- NbCo2Al in P4/mmm: PBEsol elastic constant C13 159.7 GPa, elastic constant C33 317.8 GPa, elastic constant C44 120.5 GPa, Poisson's ratio (Hill average) 0.295, longitudinal speed of sound in a polycrystal 6.584 km/s, transverse speed of sound in a polycrystal 3.551 km/s
- wurtzite CdSe in P63mc, at 1 GPa: PBEsol elastic constant C13 43.00 GPa, elastic constant C33 86.31 GPa, elastic constant C44 12.01 GPa, Poisson's ratio (Hill average) 0.386, longitudinal speed of sound in a polycrystal 3.628 km/s, transverse speed of sound in a polycrystal 1.565 km/s; vs measured: CdSe (P63mc): C44 13.2 GPa (at room temperature, on a single crystal); CdSe (P63mc) at ambient pressure: C13 39.4 GPa, Poisson's ratio 0.37, longitudinal speed of sound 3.86 km/s (300 K), transverse speed of sound 1.59 km/s; CdSe (hexagonal, P63mc) at ambient pressure: C33 83.6 GPa
- HgMgS2 in R3m: LDA elastic constant C13 45.39 GPa, elastic constant C33 91.26 GPa, elastic constant C44 14.32 GPa, Poisson's ratio (Hill average) 0.380, longitudinal speed of sound in a polycrystal 4.069 km/s, transverse speed of sound in a polycrystal 1.793 km/s
- TiAgGa2 in P-6m2: PBEsol elastic constant C13 80.96 GPa, elastic constant C33 216.5 GPa, elastic constant C44 64.39 GPa, Drude plasma energy (mean over directions) 3.923 eV, Drude plasma energy (in the basal plane) 4.502 eV, Drude plasma energy (along c) 2.373 eV
- hcp Hf: PBEsol elastic constant C13 74.34 GPa, elastic constant C33 210.4 GPa, elastic constant C44 52.06 GPa, Poisson's ratio (Hill average) 0.289, longitudinal speed of sound in a polycrystal 3.724 km/s, transverse speed of sound in a polycrystal 2.029 km/s; vs measured: C13 66.1 GPa (single crystal, 298 K), C33 197 GPa (hcp, single crystal), C44 55.7 GPa (hcp, 298 K), Poisson's ratio 0.26 (293 K), longitudinal speed of sound 3840 m/s (polycrystal), transverse speed of sound 2000 m/s (hcp)
- TaWGe in P3m1: r2SCAN elastic constant C13 160.5 GPa, elastic constant C33 254.6 GPa, elastic constant C44 91.74 GPa, Drude plasma energy (mean over directions) 4.524 eV, Drude plasma energy (in the basal plane) 4.231 eV, Drude plasma energy (along c) 5.060 eV
- IrCuAl2 in P4/mmm: PBEsol elastic constant C13 158.5 GPa, elastic constant C33 278.5 GPa, elastic constant C44 119.0 GPa, Drude plasma energy (mean over directions) 6.314 eV, Drude plasma energy (in the basal plane) 6.853 eV, Drude plasma energy (along c) 5.069 eV
- Ir2RhPt in P4mm: r2SCAN elastic constant C13 224.7 GPa, elastic constant C33 488.0 GPa, elastic constant C44 179.7 GPa, Drude plasma energy (mean over directions) 7.819 eV, Drude plasma energy (in the basal plane) 8.249 eV, Drude plasma energy (along c) 6.878 eV
- AlBNAs in R3m: rev-vdW-DF2 elastic constant C13 46.62 GPa, elastic constant C33 345.0 GPa, elastic constant C44 71.66 GPa, Poisson's ratio (Hill average) 0.215, longitudinal speed of sound in a polycrystal 8.260 km/s, transverse speed of sound in a polycrystal 4.974 km/s
- TaNb2 in I4/mmm: r2SCAN elastic constant C13 145.6 GPa, elastic constant C33 268.9 GPa, elastic constant C44 33.63 GPa, Drude plasma energy (mean over directions) 8.212 eV, Drude plasma energy (in the basal plane) 8.497 eV, Drude plasma energy (along c) 7.611 eV
- Mg2HgSSe2 in I-4m2: PBEsol elastic constant C13 46.02 GPa, elastic constant C33 55.58 GPa, elastic constant C44 22.80 GPa, Poisson's ratio (Hill average) 0.366, longitudinal speed of sound in a polycrystal 3.905 km/s, transverse speed of sound in a polycrystal 1.796 km/s
- HfTiCN in P4/mmm: PBEsol elastic constant C13 105.8 GPa, elastic constant C33 559.9 GPa, elastic constant C44 173.3 GPa, Drude plasma energy (mean over directions) 5.937 eV, Drude plasma energy (in the basal plane) 5.856 eV, Drude plasma energy (along c) 6.098 eV
- TiAgAl2 in P4/mmm: PBEsol elastic constant C13 104.6 GPa, elastic constant C33 137.0 GPa, elastic constant C44 78.26 GPa, Drude plasma energy (mean over directions) 4.260 eV, Drude plasma energy (in the basal plane) 4.153 eV, Drude plasma energy (along c) 4.467 eV
- wurtzite AlP in P63mc: PBEsol elastic constant C13 45.94 GPa, elastic constant C33 171.8 GPa, elastic constant C44 35.91 GPa, Poisson's ratio (Hill average) 0.283, Vickers hardness (empirical estimate) 6.652 GPa, longitudinal speed of sound in a polycrystal 7.871 km/s; vs measured: AlP (F-43m): microindentation hardness 5.5 GPa
- InBPSb in R3m: PBEsol elastic constant C13 36.59 GPa, elastic constant C33 184.8 GPa, elastic constant C44 37.20 GPa, Poisson's ratio (Hill average) 0.249, Vickers hardness (empirical estimate) 7.020 GPa, longitudinal speed of sound in a polycrystal 5.083 km/s
- NiRhAl2 in P4/mmm: r2SCAN elastic constant C13 161.0 GPa, elastic constant C33 257.0 GPa, elastic constant C44 127.1 GPa, Drude plasma energy (mean over directions) 5.416 eV, Drude plasma energy (in the basal plane) 5.569 eV, Drude plasma energy (along c) 5.095 eV